## diamond-cubic Sn, at 1.5 GPa
GFN1-xTB (tight binding) results
remark: without LO-TO splitting
top zone-centre optical mode: 220 cm-1
experiment: Sn (alpha-Sn, diamond structure, Fd-3m): highest zone-centre phonon = 197 cm⁻¹ (film, Raman spectroscopy)

## In4PSb3 in Pmm2
PET-OMAD-S (machine-learned potential) results
remark: without LO-TO splitting
top zone-centre optical mode: 292 cm-1

## hcp Y
PBE results
remark: without LO-TO splitting
top zone-centre optical mode: 150 cm-1

## hexagonal TiNbN2 (titanium niobium nitride) in P-6m2, #187, at 4 GPa
PBEsol results
remark: without LO-TO splitting
top zone-centre optical mode: 697 cm-1

## rhombohedral GaAlSe3 (gallium aluminum selenide) in R32, #155
MACE-MPA-0+D3(BJ) (machine-learned potential) results
remark: without LO-TO splitting
top zone-centre optical mode: 287 cm-1

## t-HfO2, uniaxial [100] strain of +0.8%
r²SCAN results
remark: without LO-TO splitting
top zone-centre optical mode: 675 cm-1
experiment: unstrained HfO2 (monoclinic, P21/c): highest zone-centre phonon = 774 cm⁻¹ (highest Raman-active mode, Raman spectroscopy)

## CuCo3 in P4/mmm
PBEsol results
remark: without LO-TO splitting
top zone-centre optical mode: 268 cm-1

## orthorhombic ZrHfSi2 (zirconium hafnium silicide) in Pmmm, #47
PET-OMAD-S (machine-learned potential) results
remark: without LO-TO splitting
top zone-centre optical mode: 348 cm-1